Simulation summary

Experimentally, AlN (F-43m) has a highest zone-centre phonon of 646 cm⁻¹ (film, infrared spectroscopic ellipsometry). r²SCAN predicts that cubic AlN (aluminium nitride) (space group Fm-3m) ((001) biaxial strain, ε = -1.2%) (remark: without LO-TO splitting) has a highest phonon wavenumber at q = 0 (without LO–TO splitting) of 526 cm^-1.
MACE-MPA-0 (machine-learned potential) gives Mg2Cd2Hg2TeS5 (space group C2) (+1.5% uniaxial strain along [010]) (remark: without LO-TO splitting) a highest phonon wavenumber at q = 0 (without LO–TO splitting) of 307 cm^-1.